First-principles data

Crystal & Symmetry & Theory & Orientation-averaged shear modulus G [GPa] & Young's modulus (isotropic average) [GPa] & Aggregate Poisson's ratio & Elastic tensor component C$_{11}$ [GPa] & Elastic tensor component C$_{12}$ [GPa] & Elastic tensor component C$_{13}$ [GPa] & measured \\
\hline
orthorhombic CsPbBr3 & Pnma & revPBE+D3 & 5.99 & 16.1 & 0.342 & 24.5 & 12.8 & 14.9 & Young's modulus 15.8 GPa \\
γ-TiAl & - & vdW-DF3-opt2 & 70.4 & 176 & 0.252 & 207 & 61.6 & 88.8 & TiAl (γ, P4/mmm): shear modulus 75.7 GPa (298 K), Young's modulus 170 GPa (approximate value), Poisson's ratio 0.238 \\
xenotime-type LuPO$_4$ & - & LDA & 77.9 & 204 & 0.307 & 332 & 40.3 & 115 & shear modulus 73.3 GPa (Hill average of elastic constants measured by Brillouin scattering), Young's modulus 192.1 GPa (Hill average of elastic constants measured by Brillouin scattering), Poisson's ratio 0.31 (Hill average of elastic constants measured by Brillouin scattering), C11 320 GPa (Brillouin scattering), C12 36 GPa (Brillouin scattering), C13 115 GPa (Brillouin scattering) \\
K$_2$SO$_4$ & Pnma & B3LYP & 12.4 & 32.2 & 0.298 & 48.4 & 15.7 & 15.4 & shear modulus 17.4 GPa, Young's modulus 44.1 GPa, Poisson's ratio 0.27 \\
CaWO$_4$ & I4$_1$/a & r²SCAN+D3 & 39.3 & 103 & 0.306 & 159 & 71.3 & 49.2 & shear modulus 37.18 GPa (tetragonal, 295 K, Hill average of measured adiabatic single-crystal elastic constants), Young's modulus 96 GPa, Poisson's ratio 0.293 (tetragonal, 295 K, Hill average of measured adiabatic single-crystal elastic constants), C11 150.6 GPa (4.2 K, ultrasound velocities), C12 63.5 GPa (300 K, ultrasound velocities), C13 39.2 GPa (tetragonal, single crystal, 298 K) \\
GaN & - & r²SCAN+D4 & 115 & 290 & 0.260 & 369 & 137 & 98.4 & shear modulus 121 GPa (hexagonal, Voigt average of measured single-crystal stiffnesses), Young's modulus 295 GPa (nanoindentation), Poisson's ratio 0.23 (wurtzite), C11 390 GPa (single crystal, 300 K), C12 145 GPa (wurtzite), C13 106 GPa (single crystal, 300 K) \\
chalcopyrite ZnSiP$_2$ & - & vdW-DF3-opt2 & 54.4 & 135 & 0.244 & 139 & 60.5 & 64.9 & - \\
AlTi4N3 & P63/mmc & HSEsol & 177 & 423 & 0.197 & 475 & 123 & 120 & shear modulus 127 GPa (polycrystal, under 1 vol% TiN), Young's modulus 310 GPa, Poisson's ratio 0.22 (polycrystal, 295 K, ultrasonic pulse-echo) \\
cubic BaTiO3 & Pm-3m & LAK & 116 & 286 & 0.229 & 303 & 113 & 113 & Young's modulus 120 GPa (cubic, ceramic, above Tc), C11 214 GPa (cubic), C12 140 GPa (cubic); BaTiO3 (tetragonal, P4mm): shear modulus 67 GPa (293 K, polycrystal average from single-crystal data), Poisson's ratio 0.332 (polycrystal, 293 K, isotropic average from single-crystal data) \\
Mg$_3$Al$_2$Si$_3$O$_{12}$ & Ia$\bar{3}$d & vdW-DF3-opt2 & 88.0 & 224 & 0.274 & 285 & 105 & 105 & shear modulus 92 GPa (pyrope garnet), Poisson's ratio 0.274 (295 K, Voigt-Reuss-Hill average of measured elastic constants), C11 295 GPa (pyrope, garnet, single crystal, 298 K), C12 111.1 GPa (single crystal, Brillouin spectroscopy) \\
ε-FeSi & P213 & HSEsol & 136 & 323 & 0.189 & 339 & 90.5 & 90.5 & shear modulus 116.5 GPa (ultrasonic interferometry with synchrotron X-rays), Young's modulus 310 GPa, C11 316.7 GPa (single crystal, 300 K), C12 112.9 GPa (single crystal, 292.8 K, ultrasonic pulse-echo) \\
Pb4FeSb6S14 & P21/c & HSEsol & 17.9 & 45.9 & 0.281 & 61.7 & 20.7 & 31.5 & - \\
cubic BAs & - & BEEF-vdW & 125 & 283 & 0.132 & 264 & 59.8 & 59.8 & shear modulus 128 GPa (zinc blende, single crystal, from measured elastic constants), Young's modulus 388 GPa (cubic, single crystal), Poisson's ratio 0.22 (cubic), C11 291 GPa (single crystal, 295 K, picosecond interferometry), C12 76 GPa (single crystal, 295 K, picosecond interferometry) \\
L12 Zr$_3$Al & - & BLYP & 48.0 & 123 & 0.278 & 136 & 70.2 & 70.2 & Young's modulus 135 GPa (L1_2) \\
B2 MgAg & Pm-3m & vdW-DF2 & 21.5 & 56.9 & 0.323 & 68.4 & 46.0 & 46.0 & C11 87.2 GPa (beta', single crystal, 77 K), C12 56.35 GPa (single crystal, 300 K, ultrasonic pulse-echo) \\
Bi4Ge3O12 & I-43d & BEEF-vdW & 39.0 & 90.9 & 0.166 & 99.4 & 18.3 & 18.3 & C11 115.8 GPa (single crystal, 298 K), C12 27 GPa (single crystal, 298 K) \\